Computed values

Formula  Space group  Case  Method  V/N [Å³/atom]  experiment
InAs  -  -  GGA-PBEsol  28.2  volume 27.79 Å³/atom (diffraction)
LaB12Si  P4/mmm  -  GGA-PBEsol  10.0  -
lanarkite (Pb2SO5)  -  +2% biaxial strain in the (001) plane  GGA-PBE  17.0  unstrained Pb2SO5 (C2/m): volume 15.39 Å³/atom (diffraction)
Ta4Co7Cu  C2/m  -  PET-OMat-S (machine-learned potential)  12.8  -